According to DFT-PBEsol, La4Al4SeS (space group C2/m) has an electronic density of states near the Fermi level (within about 0.4 eV) of 0.420 states/eV per atom, a Hill shear modulus of 46.79 GPa, a polycrystalline Young's modulus (Hill) of 115.0 GPa, a maximum phonon frequency at Γ (simulation cell) of 410.5 cm⁻¹, a mixing energy relative to La2Al2Se and La2Al2S in the R-3m structure of 2.202 meV per atom and a Poisson's ratio (Voigt–Reuss–Hill average) of 0.229. According to HSE06+D3(BJ), O8 Se3 Te1 (space group No. 40) has a formation enthalpy of -0.73 eV per atom. At the DFT-PBEsol level, Ag1 Cu1 Na2 Te2 (space group No. 187) shows a mean atomic volume of 24.7 Å3/atom. According to optB88-vdW, Fe1 Ga1 In1 Mn1 (space group No. 47) has a mean atomic volume of 14.9 Å3/atom. At the DFT-PBEsol level, ordered ZnS0.75Se0.25 (space group No. 115) (at 16 GPa) shows a mean atomic volume of 17.2 Å3/atom. According to DFT (r2SCAN), Ag1 O4 Re1 (space group No. 82) has an electron effective mass of 1.55 m₀. According to hybrid DFT (HSE06), F6 Ge1 Sr1 (space group No. 225) has a calculated smallest direct gap of 8.678 eV. According to DFT-PBEsol, Be1 Cu2 S4 Si1 (space group No. 121) (+1% equibiaxial strain in (100)) (remark: without LO-TO splitting) has a top zone-centre optical mode of 567 cm⁻¹. According to HISS, Ba1 Ge4 Ir4 Sr1 (space group No. 65) has an electronic density of states near the Fermi level (within about 0.2 eV) of 0.191 states/eV per atom. According to hybrid DFT (HSE06), Ga1 In1 P1 Sb1 (space group No. 156) (under +6.75% shear between [0001] and [1-100]) (remark: without LO-TO splitting) has a top zone-centre optical mode of 333 cm⁻¹. According to DFT (r2SCAN), K2 Na1 O8 Ta1 (space group No. 121) has an electron effective mass of 1.44 m₀. At the PET-MAD-S 1.6 (machine-learned potential) level, β-Al2TiO5 (space group No. 63) (-0.75% equibiaxial strain in (100)) shows a strain energy per atom of 1.133 meV per atom and an average in-plane stress (tensile positive) of -2.421 GPa. According to MS1, Ni1 O3 Y1 (space group No. 167) (lattice fixed to that of LaNiO3) has an electronic density of states near the Fermi level (within about 0.2 eV) of 0.119 states/eV per atom, a spin polarization ratio near the Fermi energy of 100 % and a largest local magnetic moment (spin contribution) of 1.039 Bohr magnetons. In experiments on unstrained Ni1 O3 Y1 (monoclinic perovskite, P21/c), the ordered moment is 1.4 μB (for Ni, Ni2+ site of charge-disproportionated structure). According to DFT-PBEsol, Zr2AgIn (space group Cmmm) (on the lattice of Zr2ZnIn) has an electrical resistivity at 300 K of 27.6 micro-ohm cm. According to SOGGA11, Li2RhO2F (space group P-3m1) has a formation enthalpy of -1.55 eV per atom. According to SOGGA, Al1 As3 N1 Sb3 (space group No. 8) has a lowest zone-center optical phonon frequency (negative if imaginary) of 23.18 cm⁻¹. At the rVV10 level, S4 Se6 Ti2 Zr3 (space group No. 156) shows an electronic density of states near the Fermi level (within about 0.4 eV) of 0.302 states/eV per atom. At the DFT (r2SCAN) level, Ir2CuZn (space group P4mm) (-0.75% uniaxial strain along [100]) shows an electronic density of states near the Fermi level (within about 0.2 eV) of 0.659 states/eV per atom, an average electron speed at the Fermi level of 3.823 10⁵ m/s, a strain energy per atom of 0.575 meV per atom and an applied uniaxial stress (σ > 0 for tension) of -2.133 GPa. At the DFT (r2SCAN) level, ordered W0.5Mo0.5Rh (space group No. 65) shows an electrical resistivity at 300 K of 7.3 micro-ohm cm. According to hybrid DFT (HSE06), Sb4AlNAs4 (space group I-4) (-1% uniaxial strain along [110]) has a mean atomic volume of 24.3 Å3/atom. At the HSE06+D3(BJ) level, Se3 Tl1 Y1 (space group No. 160) shows an electron effective mass of 0.21 m₀. At the DFT (LDA) level, ceria (CeO2) (space group Fm-3m) (+1.5% biaxial strain in the (111) plane) shows a calculated smallest direct gap of 2.070 eV. In the lab, unstrained CeO2 (fluorite, Fm-3m) shows a smallest direct gap of 3.37 eV (powder, diffuse reflectance). At the DFT (r2SCAN) level, Cu5 V3 (space group No. 38) (remark: doubtful) shows a volumetric mass density of 7.793 g/cm³, a mean nearest-neighbor separation of 2.533 Å, a cell length a of 4.261 Å, a unit-cell parameter b of 5.075 Å, a lattice constant c of 9.274 Å and a mean bond length between the Cu site and its 12 nearest neighbours of 2.606 Å. According to DFT (LDA), Ag2 Cd1 S4 (space group No. 88) has a mean atomic volume of 19.1 Å3/atom.